DFT results

HISS predicts that CoIn6 in P4/mmm ([100] axis strained uniaxially by -2%) has an atomic volume of 22 Å3/atom.
HSE06+D3(BJ) gives AlGaSe3 in Cmc2_1 ([001] axis strained uniaxially by -1%) a computed smallest direct gap of 1.849 eV.
r2SCAN0 predicts that chalcopyrite silver aluminium diselenide ([110] axis strained uniaxially by -1.6%) has a computed smallest direct gap of 3.295 eV and a median energy of optical excitations of 7.599 eV. Measurements on unstrained AgAlSe2 (I-42d) find a band gap of 2.55 eV.
PET-OMAD-S (machine-learned potential) gives Ag2CdGeSSe3 in P1 an atomic volume of 25 Å3/atom.
HSE06 gives ZrCu2Ga in P63/mmc (remark: doubtful: it includes the strain energy of another functional's geometry) a formation enthalpy of -0.4 eV per atom.
r²SCAN predicts that Co3RuW2 in R-3m has a mass density of 13.87 g cm⁻³, an avg. NN distance rNN of 2.497 angstrom, a unit-cell parameter a of 4.694 angstrom, a c lattice constant of 12.15 angstrom and a mean distance d_avg of the 16 nearest atoms from the W site of 2.838 angstrom.
WC gives Ag3BiSe4 in Fmm2 a near-Fermi-level density of states (DOS, window half-width ≈ 0.4 eV) of 0.600 states/eV per atom.
PBEsol gives Au7Mn5 in C2/m a magnetization M of 1.7 Bohr magnetons per atom.
r²SCAN predicts that CdSe4TeZn4 in R3m (remark: doubtful: the gap is so narrow that the bands may be inverted) has a harmonic mean of the directional hole effective masses of 0.269 m₀.
WC gives GeHf2O8Si in P-4m2 a harmonic mean of the directional hole effective masses of 3.311 m₀.
LDA gives Tl2Mn3Se4 in Fmmm (remark: not the ground state) a magnetization M of 1.0 Bohr magnetons per atom.
HSE06 gives Ag2PdAuSn2 in P4/nmm a computed band gap of 0.0 eV.
v2-sregTM predicts that Ag2LiSb2Yb in P-3m1 ((0001) plane strained biaxially by +3%, remaining dimensions unchanged) has a near-Fermi-level density of states (DOS, window half-width ≈ 0.2 eV) of 0.112 states/eV per atom.
r2SCAN+D3(BJ) predicts that α-tin(II) oxide in P4/nmm ([110] axis strained uniaxially by +1.2%) has an atomic volume of 17 Å3/atom. When unstrained SnO (P4/nmm) is measured, the volume is 17.46 Å³/atom (diffraction).
PBEsol gives Cd4Se5Sn in I4/mmm ([110] axis strained uniaxially by +1.5%) a near-Fermi-level density of states (DOS, window half-width ≈ 0.2 eV) of 0.167 states/eV per atom, a strain energy Es of 1.361 meV per atom and an axial stress under uniaxial loading (tensile positive) of 1.378 GPa.
SG4 gives WC-type tantalum(III) nitride ([1-100], [11-20] shear strain component = +4.5%) a computed band gap of 0.0 eV. As measured, unstrained TaN (ε, hexagonal B35) has a band gap of 0 eV (a metal, no gap).